First-principles data

| compound | symmetry | theory | result | experimental value |
|---|---|---|---|---|
| chalcopyrite CdGeAs2 | - | G0W0 with spin-orbit coupling | computed energy band gap 0.4 eV | band gap 0.57 eV |
| AlSbSe | Pm | at 0 K, r2SCAN+rVV10 | max. clamped EO coefficient r_ij 1.62 pm/V; largest product of refractive index cubed and clamped Pockels coefficient 23.3 pm/V; clamped n³r/ε in the optimal direction (ε parallel to the applied field) 3.66 pm/V | - |